With HSE06@PBE, we obtain for MgCdZn2O4 in Pm (+0.8% biaxial strain in the (001) plane) a theoretical min. direct gap of 2.242 eV.
With DFT-PBEsol, we obtain for MgZnPb2Sb4 in I-4 (remark: doubtful) a density of states within about 0.2 eV of the Fermi energy of 0.104 states/eV per atom.
With PBE+D3(BJ), we obtain for TaTi2SnSe8 in P2/m (+2.25% shear strain between [100] and [010]) a density of states within about 0.4 eV of the Fermi energy of 0.368 states/eV per atom, an E(ε) − E(0) of 1.378 meV/atom and a σ_shear of 0.878 GPa.
With DFT (r2SCAN), we obtain for Sn in P63/mmc a crystal density of 5.578 g/cm^3, a mean NN distance of 2.838 Å, a lattice parameter a of 4.634 Å, a unit cell dimension c of 15.20 Å and an average of the 4 shortest interatomic distances from the Sn site of 2.842 Å. Experimentally, Sn (white tin, I41/amd) has a density of 7.3 g/cm³ (293 K).
With DFT-PBEsol, we obtain for willemite-II Si3N4 (at 8 GPa) (remark: without LO-TO splitting) a top zone-centre optical mode of 956 cm-1. When Si3N4 (beta, P63/m) at ambient pressure is measured, the highest zone-centre phonon is 1045 cm⁻¹ (ceramic, 300 K, micro-Raman).
Calculations on BiSbO4 in Cmmm (+1.6% biaxial strain in the (001) plane, other dimensions held) with DFT (LDA) yield a hole conductivity effective mass (directional harmonic mean) of 0.695 mₑ, an E(ε) − E(0) of 7.271 meV/atom and a ⟨σ∥⟩ (tension positive) of 4.906 GPa.
Calculations on YTaO4 in P-4m2 with DFT (r2SCAN) yield a theoretical electronic band gap of 2.8 eV. Experiment gives YTaO4 (phase not stated) an optical gap of 5.0 eV (luminescence excitation spectrum).
Calculations on ScGe2SbTe5 in P3m1 with hybrid DFT (HSE06) yield a theoretical min. direct gap of 0.644 eV.
Calculations on SnGeSi in Pmm2 (+0.75% uniaxial strain along [001]) with SCAN yield an atomic volume of 26 Å³ per atom.
Calculations on Sb4P3I3 in Pm with DFT-PBEsol (remark: doubtful) yield a density of states within about 0.4 eV of the Fermi energy of 0.249 states/eV per atom.
With r2SCAN+rVV10, we obtain for BaHfFe2Si2 in P4mm (+1.6% biaxial strain in the (100) plane) a density of states within about 0.2 eV of the Fermi energy of 0.683 states/eV per atom.
Calculations on scheelite-type HfSiO4 in I41/a with HSE06@PBE yield a theoretical min. direct gap of 7.027 eV.
With DFT-PBE, we obtain for B2 RuGa in Pm-3m an atomic volume of 14 Å³ per atom. When it is measured, the volume is 13.64 Å³/atom (diffraction).
Calculations on Sn3SeTe2 in P-3m1 with DFT-PBE yield an atomic volume of 31 Å³ per atom.
Calculations on PtAu in P4/mmm (+1% biaxial strain in the (110) plane, other dimensions held) with DFT-PBE yield a density of states within about 0.2 eV of the Fermi energy of 0.824 states/eV per atom, an average band velocity magnitude at EF of 4.744 10⁵ m/s, an E(ε) − E(0) of 3.524 meV/atom and a ⟨σ∥⟩ (tension positive) of 3.176 GPa.
With TPSS, we obtain for AcN in P63mc (-0.75% biaxial strain in the (0001) plane) (remark: doubtful: the gap is so narrow that the bands may be crossed or inverted) a theoretical electronic band gap of 0.0 eV.
With DFT-PBEsol, we obtain for PdCoNi6 in R-3m a magnetic moment per atom of 0.7 μB per atom.
Calculations on KCuNbN2 in P-4m2 (+0.8% biaxial strain in the (100) plane) with PET-MAD-S 1.6 (machine-learned potential) yield an E(ε) − E(0) of 0.223 meV/atom and a ⟨σ∥⟩ (tension positive) of 0.430 GPa.
With DFT-PBE, we obtain for LaTiFe4Si4 in C2/m a lattice parameter a of 10.22 Å, a length of lattice vector b of 3.931 Å, a unit cell dimension c of 7.831 Å, a crystal density of 5.939 g/cm^3, a mean NN distance of 2.376 Å and a lattice angle β of the conventional cell of 111.8 °.
With DFT (LDA), we obtain for CdZnSn2O6 in R3 (-1.5% biaxial strain in the (10-10) plane) an electron effective mass of 0.19 mₑ.
With DFT (r2SCAN), we obtain for NiAuAg6In4 in Cm (+1% biaxial strain in the (010) plane) a lattice parameter a of 10.28 Å, a length of lattice vector b of 9.556 Å, a unit cell dimension c of 5.175 Å, a crystal density of 10.23 g/cm^3, a mean NN distance of 2.829 Å and a minimum distance from In to its nearest neighbors of 2.761 Å.
With DFT (LDA), we obtain for PSe in P-3m1 (+1.5% uniaxial strain along [11-20]) an E(ε) − E(0) of 1.532 meV/atom and a uniaxial tensile stress (negative in compression) of 1.732 GPa.
With SevenNet-l3i5 (machine-learned potential), we obtain for RbKRhF6 in F-43m (+0.75% uniaxial strain along [001]) an atomic volume of 18 Å³ per atom.
With DFT (r2SCAN), we obtain for ordered Hf0.75Zr0.25O2 in P-4m2 (+1% biaxial strain in the (100) plane) an atomic volume of 11 Å³ per atom.
With DFT (r2SCAN), we obtain for cubic RbCdF3 in Pm-3m a theoretical electronic band gap of 3.9 eV.
Calculations on SnHfSiO6 in P2221 (P2221 order with 0% unlike pairs) with DFT-PBE yield a formation energy from the elements of -2.5 eV atom⁻¹.
Calculations on a sheet of SbI3 with DFT (LDA) yield an electron affinity of 4.1 eV.
Calculations on ZnSnO3 in C2/m (+3% uniaxial strain along [001], other dimensions held) with MACE-MPA-0 (machine-learned potential) yield an E(ε) − E(0) of 5.974 meV/atom and a uniaxial tensile stress (negative in compression) of 4.915 GPa.
Calculations on CoCu2Al3 in Fmm2 (at 5 GPa) with PW91 yield a density of states within about 0.2 eV of the Fermi energy of 0.468 states/eV per atom.
With DFT (r2SCAN), we obtain for HfTiW2Mo2 in Imm2 a density of states within about 0.2 eV of the Fermi energy of 0.450 states/eV per atom.
Calculations on CdZn4SSe4 in Imm2 with DFT-PBEsol yield an atomic volume of 23 Å³ per atom.
With DFT (r2SCAN), we obtain for LaScO3 in P3m1 (at 16 GPa) an electron effective mass of 1.07 mₑ.